| Formula | Space group | System | measured | Functional | Remark | Result |
|---|---|---|---|---|---|---|
| ordered NiS₀.₅Se₀.₅ | R3̄m | - | - | PBEsol | - | computed energy gap 0.00 eV |
| Zr₄CN₃ | Pmmm | - | - | MACE-MPA-0 (machine-learned potential) | - | mean atomic volume 12.4 Å³/atom |
| Ba₂FeNbO₆ | P4/mmm | - | - | LAK | doubtful: it includes the strain energy of another functional's geometry | E_f -2.78 eV atom⁻¹ |
| In₅ScN₆ | Cm | - | - | PBEsol | doubtful: it includes the strain energy of another functional's geometry | E_f -0.28 eV atom⁻¹ |
| w-BN | P6₃mc | - | - | optB88-vdW | - | CBM effective mass 0.43 m_0 |
| Lu2Si2O7 | Fd-3m | -1% uniaxial strain along [110] | unstrained Lu2Si2O7 (C2/m): optical gap 7.15 eV (10 K, exciton peak in synchrotron VUV luminescence excitation) | r2SCAN | - | computed direct gap E_g,dir 5.886 eV |
| IrNi3Si4 | Cc | -0.8% uniaxial strain along [001] | - | GFN1-xTB (tight binding) | - | elastic strain energy 0.299 meV/atom; stress along the uniaxial loading direction (positive for tension) -0.981 GPa |
| ordered Hf₀.₂₅Zr₀.₇₅S₂ | I4̄2m | - | - | HSE06@PBE | - | computed direct gap E_g,dir 1.997 eV |
| L10 NiFe | P4/mmm | - | volume 11.49 Å³/atom (diffraction) | PET-OMat-S (machine-learned potential) | - | mean atomic volume 11.2 Å³/atom |
| Au₂In | P6₃/mmc | - | - | PBE | - | mean atomic volume 19.6 Å³/atom |
| ScY₂AlO₆ | Cm | - | - | MACE-MPA-0 (machine-learned potential) | - | lowest Γ-point phonon frequency excluding acoustic modes (imaginary reported as negative) 67.92 cm-1 |
| TiTaSi₂ | R3̄m | - | - | PBE | doubtful: it includes the strain energy of another functional's geometry | E_f -0.26 eV atom⁻¹ |